{"formula": "HgMnPb₂O₄", "sg": "P4/mmm", "case": "external pressure of 5 GPa", "xc": "HSE", "largest on-site spin moment [μ_B]": 2.902}
{"formula": "Cu₃VTi₂", "sg": "P3m1", "case": "external pressure of 6 GPa", "xc": "DFT-LDA", "cell volume per atom [Å3/atom]": 12.3}
{"formula": "GeSi₂C₃", "sg": "Cm", "xc": "optB88-vdW", "cell volume per atom [Å3/atom]": 13.4}
{"formula": "Nb₅Ta₂C₇", "sg": "C2/m", "case": "C2/m site ordering, fraction of unlike pairs = 48%", "xc": "GGA-PBE", "heat of formation [eV/atom]": -0.64}
{"formula": "PtSnS₂Se₂", "case": "two-dimensional crystal, uniaxial ΔL/L_0 = +1% along the in-plane direction orthogonal to a shortest lattice vector", "xc": "GLLB-SC", "calculated minimum direct band gap [eV]": 1.950}
{"formula": "GaSrGeH", "sg": "P3m1", "case": "in the unit cell of CaGaGeH", "xc": "PET-OMat-S (machine-learned potential)", "lowest zone-centre optic mode frequency (negative when imaginary) [1/cm]": 135.8}
{"formula": "cubic HfO₂", "case": "external pressure of 4 GPa", "experimental value": "HfO2 (phase not stated) at ambient pressure: smallest direct gap 5.9 eV", "xc": "GW (G0W0@LDA)", "calculated minimum direct band gap [eV]": 5.585}
{"formula": "MoWZr", "sg": "Imma", "case": "biaxially strained by +1% in the (001) plane, cell otherwise fixed", "xc": "GGA-PBEsol", "average DOS within approximately ±0.2 eV of the Fermi level [states/eV per atom]": 0.508, "E_strain [meV per atom]": 4.854, "direction-averaged in-plane stress σ_ip (positive for tension) [GPa]": 4.540}
{"formula": "Ti₂MoHfO₈", "sg": "Cmmm", "xc": "GGA-PBEsol", "cell volume per atom [Å3/atom]": 11.1}
{"formula": "Rh2Al5", "sg": "P63/mmc", "case": "+1% biaxial strain in the (10-10) plane", "xc": "GGA-PBEsol", "average DOS within approximately ±0.4 eV of the Fermi level [states/eV per atom]": 0.176, "E_strain [meV per atom]": 2.548, "direction-averaged in-plane stress σ_ip (positive for tension) [GPa]": 2.714}
{"formula": "NaCrSSe", "sg": "R3m", "xc": "PET-OMat-S (machine-learned potential)", "heat of formation [eV/atom]": -0.88}
{"formula": "trigonal Se", "experimental value": "volume 26.10 Å³/atom (diffraction)", "xc": "PBE+D3(BJ)", "cell volume per atom [Å3/atom]": 24.4}
{"formula": "Ba2HfPbO6", "sg": "P4/mmm", "case": "+1% biaxial strain in the (001) plane", "xc": "PET-MAD-S 1.6+D3(BJ) (machine-learned potential)", "lowest zone-centre optic mode frequency (negative when imaginary) [1/cm]": 76.93}
{"formula": "PtOSe", "sg": "P3m1", "xc": "HSE06+SOC", "calculated band-gap energy [eV]": 0.49}
{"formula": "Sb2SeTe2", "case": "sheet", "xc": "DFT-LDA", "lowest zone-centre optic mode frequency (negative when imaginary) [1/cm]": 48.20}
{"formula": "MgGeO2", "sg": "P4mm", "xc": "HSE06@PBE", "calculated minimum direct band gap [eV]": 2.937}
{"formula": "La₂MnSe₂Te₂", "case": "two-dimensional crystal", "xc": "r²SCAN", "conduction-band effective mass [m₀]": 0.62}
{"formula": "Co₅IrTa₂", "sg": "Amm2", "xc": "GGA-PBEsol", "unit-cell parameter a [Å]": 4.164, "lattice constant b [Å]": 5.220, "cell parameter along the c axis [Å]": 8.949, "crystallographic density D_x [g/cc]": 14.49, "average distance from each atom to its closest neighbor [Å]": 2.486, "shortest bond length from Ta to its first coordination sphere [Å]": 2.517}
{"formula": "FeKSSe", "sg": "Cc", "xc": "GGA-PBE", "remark": "not the ground state", "cell volume per atom [Å3/atom]": 26.2}
{"formula": "SnMn₃As", "sg": "R3̄m", "xc": "GGA-PBE", "remark": "not the ground state", "heat of formation [eV/atom]": 0.29}
{"formula": "Bi₂PrO₄Br", "sg": "P4/mmm", "case": "in the unit cell of PrBi₂O₄I", "xc": "GGA-PBEsol", "average distance from each atom to its closest neighbor [Å]": 2.448, "average of the 20 shortest interatomic distances from the Br site [Å]": 3.748}
{"formula": "NiCoMnGe", "sg": "F4̄3m", "xc": "GGA-PBEsol", "average DOS within approximately ±0.2 eV of the Fermi level [states/eV per atom]": 0.933, "average Fermi velocity [10⁵ m/s]": 2.899, "spin polarization near the Fermi level [%]": -44.78, "largest on-site spin moment [μ_B]": 3.195}
{"formula": "NbW₂VS₈", "sg": "Pmm2", "case": "biaxially strained by -0.75% in the (010) plane", "xc": "PBE+D3(BJ)", "first-shell V bond distance (max.) [Å]": 2.374, "ε_⊥ (normal to the (010) plane) [%]": 0.183}
{"formula": "Ti4Hf2CN", "sg": "P-3m1", "case": "on the lattice of Ti4V2CN", "xc": "DFT-LDA", "average DOS within approximately ±0.2 eV of the Fermi level [states/eV per atom]": 0.709}